- CdBr2 [R-3m]: HISS calculated E<sub>gap</sub> 4.62 eV
- MgCd<sub>3</sub>SeTe<sub>3</sub> [P3m1]: PBEsol+D3(BJ) C<sub>13</sub> 34.28 GPa, C<sub>33</sub> 74.20 GPa, C<sub>44</sub> 10.01 GPa, VRH Poisson's ratio 0.380, polycrystalline longitudinal sound velocity 3.387 km/s, transverse wave speed c<sub>T</sub> in a polycrystalline solid 1.492 km/s
- Cd<sub>3</sub>ZnHgSe<sub>3</sub>Te<sub>2</sub> [Cm]: Stillinger-Weber (force field) transverse wave speed c<sub>T</sub> in a polycrystalline solid 1.959 km/s, θ<sub>D</sub> from elastic constants 212.1 K
- ScVB4 [P6/mmm]: LAK formation energy from the elements -0.85 eV atom⁻¹
- Hf2PdN [P63/mmc]: DFT-LDA (remark: doubtful: it includes the strain energy of another functional's geometry) formation energy from the elements -1.29 eV atom⁻¹
- Rb5LiSOTe [P4mm]: DFT (r2SCAN) lowest zone-centre optic mode frequency (negative when imaginary) 34.87 1/cm, ε<sub>∞</sub> (isotropic average) 2.966, static refractive index n(0) averaged over directions 1.722
- NaTaN<sub>2</sub> [I-42d]: PET-MAD-S 1.6 (machine-learned potential) (remark: without LO-TO splitting) maximum zone-center phonon frequency (no LO-TO splitting) 882 1/cm
- In<sub>3</sub>P<sub>2</sub> [P-3m1]: hybrid DFT (HSE06) calculated E<sub>gap</sub> 0.00 eV
- α-MgSO<sub>4</sub>, external pressure of 7.5 GPa: DFT (r2SCAN) (remark: without LO-TO splitting) maximum zone-center phonon frequency (no LO-TO splitting) 1272 1/cm [expt.: MgSO4 (Pnma) at ambient pressure: highest zone-centre phonon = 1256 cm⁻¹ (powder, Raman spectroscopy)]
- ZnScZr<sub>2</sub> [P4mm], constrained to the MgScZr<sub>2</sub> lattice: DFT (PBEsol) basal-plane resistivity due to electron-phonon scattering at room temperature 81.77 μΩ-cm, c-axis electron-phonon resistivity at room temperature 117.7 μΩ-cm, e-ph coupling constant 0.794, electronic mean free path at room temperature 2.162 nm
- YSc<sub>2</sub>Ga<sub>2</sub>N<sub>5</sub> [I4/mmm]: SOGGA11 calculated lowest direct bandgap 0.412 eV
- Li2InGaSe2Te2 [C2]: DFT (r2SCAN) (remark: without LO-TO splitting) maximum zone-center phonon frequency (no LO-TO splitting) 330 1/cm
- Ge<sub>3</sub>C [R3m], -2.25% uniaxial strain parallel to [11-20]: DFT (r2SCAN) mean ε<sub>trans</sub> 0.511 %
- BaCo<sub>2</sub>Sn<sub>2</sub> [I4/mmm]: LDA+SOC total magnetic moment per atom 0.14 μB/atom
- LaReSi2 [Cmcm]: SevenNet-0 (machine-learned potential) compression modulus 105 GPa
- SnS<sub>2</sub> [Fd-3m]: CHGNet 0.3.0 (machine-learned potential) V/N 24.8 Å^3/atom